Computed values

According to PBEsol, moissanite-6H (SiC) (starting from P63mc structure 2) (remark: doubtful: it includes the strain energy of another functional's geometry) has a relative energy vs. the P3m1 polymorph of -541.1 meV/atom.

According to SevenNet-l3i5 (machine-learned potential), VRuSi [F-43m, cubic] has a bulk modulus B of 206 GPa.

At the MACE-MPA-0 (machine-learned potential) level, ordered Co2Ge0.5Sn0.5 [P-6m2, hexagonal] shows an average volume per atom of 12.7 Å³ per atom.

At the PET-OMat-S (machine-learned potential) level, Ba2SrTi3O9 [P4/mmm] (-4.5% uniaxial strain along [100]) shows a strain energy of 22.13 meV/atom and a tension-positive uniaxial stress of -12.91 GPa.

At the optB88-vdW level, Mo3ReS8 [Pmm2, orthorhombic] shows a mean density of states in a window of roughly ±0.4 eV centred on EF of 0.242 states/eV per atom.

At the PBE level, Mn3Ir2Al3 [P-6m2, hexagonal] (uniaxial [0001] strain of +2%, laterally clamped) shows a ⟨dNN⟩ of 2.534 Å, a shortest Al–X distance (X in the first shell) of 2.454 Å and a distance from aluminum to the furthest atom in its first coordination sphere of 2.817 Å.

According to SevenNet-0 (machine-learned potential), Sn2BiTaO6 [R-3, rhombohedral] has a Voigt–Reuss–Hill shear modulus of 24.88 GPa, an isotropic Young's modulus in the Voigt–Reuss–Hill (VRH) scheme of 67.15 GPa, an elastic tensor component C11 of 132.8 GPa, an elastic tensor component C12 of 104.1 GPa, an elastic tensor component C13 of 48.10 GPa and an elastic tensor component C33 of 72.95 GPa.

According to PET-OMAD-S (machine-learned potential), PbCdSTe [Pmm2, orthorhombic] has a softest optical mode frequency at q = 0 (negative if unstable) of -98.55 1/cm.

When LiGa (Fd-3m) is measured, a = 6.207 Å (NaTl type (B32)). According to PBE, B32 LiGa has a ρ of 4.164 g/cc, a ⟨dNN⟩ of 2.708 Å, an a of 6.254 Å and a ⟨dNN⟩ (Ga site, 8-fold coordination) of 2.708 Å.

At the PET-OMat-S (machine-learned potential) level, HfRuN2 [P4/mmm, tetragonal] (remark: without LO-TO splitting) shows an ω_max(Γ) of 492 1/cm.

At the HSE06 level, an ultrathin sheet of ordered Hf0.5Zr0.5SnSe4 shows an EA of 5.09 eV.

According to PBE, Al3Ga3As4P2 [Cm, monoclinic] has a formation energy from the elements of -0.45 eV atom⁻¹.

Experiment gives MnI2 (hexagonal, P-3m1) an ordered moment of 4.6 μB (for Mn, neutron diffraction). According to rev-vdW-DF2, MnI2 [C2/m, monoclinic] has a largest local magnetic moment (spin contribution) of 4.295 Bohr magnetons.

According to PBE, BaLaGaO4 [I4mm] (+1.5% uniaxial strain along [001]) has an a of 3.956 Å, a c of 13.19 Å, a ρ of 6.596 g/cc, a shortest O–X distance (X in the first shell) of 1.978 Å and a mean ε_trans of -0.386 %.

According to PBEsol, RuCoAl [Cmcm, orthorhombic] (+2% biaxial strain parallel to (001)) has an a of 4.261 Å, a unit-cell parameter b of 8.639 Å, a c of 4.187 Å, a ρ of 8.058 g/cc, a ⟨dNN⟩ of 2.438 Å and a shortest Ru–X distance (X in the first shell) of 2.461 Å.

According to RPBE, RbPb2PBr2 [P-6m2, hexagonal] ((0001) in-plane biaxial strain of +2%, no out-of-plane cell relaxation) has a computed electronic band gap of 0.29 eV.

According to PBE, ordered Cs0.5Rb0.5CdF3 [Fm-3m, cubic] (-2% uniaxial deformation along [111]) (remark: doubtful) has a reciprocal of the direction-averaged inverse hole effective mass of 1.009 m_e.

At the PBE level, Zr3C [P6322, hexagonal] shows an average volume per atom of 19.1 Å³ per atom.

According to SevenNet-0 (machine-learned potential), HfTaC [R3m] has an average volume per atom of 15.1 Å³ per atom.

According to PET-OMat-S (machine-learned potential), Mg2PtPb [P63/mmc, hexagonal] (remark: without LO-TO splitting) has an ω_max(Γ) of 286 1/cm.

Experiment gives unstrained ZrSiO4 (I41/amd) a volume of 10.88 Å³/atom (diffraction). At the PBEsol level, zircon (ZrSiO4) (+0.75% uniaxial deformation along [001]) shows an average volume per atom of 11.0 Å³ per atom.

Experimentally, unstrained BiVO4 (phase not stated) has a refractive index of 2.45 (single crystal, at 670 nm, mean refractive index). At the PBE level, tetragonal zircon BiVO4 (-1.2% uniaxial deformation along [110]) shows a softest optical mode frequency at q = 0 (negative if unstable) of 63.03 1/cm, a direction-averaged optical dielectric constant of 5.684 and a n_avg (long-wavelength limit, mean over directions) of 2.384.

At the LDA level, Sr3ZrTi2O9 [P-3m1] (+3% uniaxial strain along [0001]) shows an electron band mass of 0.54 m_e.

As measured, Co (Fm-3m) has a saturation moment per atom of 1.7 μB (close-packed cubic). At the RPBE level, Co [Fm-3m, cubic] shows a net magnetic moment μ of 1.72 μ_B/atom.

According to MACE-MPA-0 (machine-learned potential), NiNbMo2 [Fm-3m] has a softest optical mode frequency at q = 0 (negative if unstable) of 104.4 1/cm.

At the MACE-MPA-0+D3(BJ) (machine-learned potential) level, SnSi2Se6 [C2] (remark: doubtful: it relaxed to a cell whose proportions differ from the given one's by over 8%) shows a formation energy from the elements of -0.33 eV atom⁻¹.

At the LDA level, ordered GaTe0.5Se0.5 [P63mc, hexagonal] shows an average volume per atom of 26.2 Å³ per atom.

At the PBE level, Ba2HfMnO6 [P4/mmm, tetragonal] (remark: not the ground state; doubtful) shows a mean density of states in a window of roughly ±0.2 eV centred on EF of 0.241 states/eV per atom and a spin polarisation of the electronic states near the Fermi level of 72.12 %.

According to r2SCAN, Ta3NbC4 [Cmmm] has a ρ of 12.70 g/cc, a ⟨dNN⟩ of 2.228 Å, an a of 6.325 Å, a unit-cell parameter b of 8.931 Å, a c of 3.165 Å and a ⟨dNN⟩ (Nb site, 6-fold coordination) of 2.248 Å.

At the SevenNet-l3i5 (machine-learned potential) level, Nb2S5 [C2/m, monoclinic] shows a bulk modulus B of 27 GPa.

At the PBEsol level, InAlO3 [R3, rhombohedral] (-1% biaxial strain parallel to (0001)) shows a strain energy of 2.995 meV/atom and a mean in-plane stress (negative in compression) of -4.138 GPa.

According to PBE0, ordered Zr0.5Ti0.5Cl4 [P2, monoclinic] has a computed electronic band gap of 4.46 eV.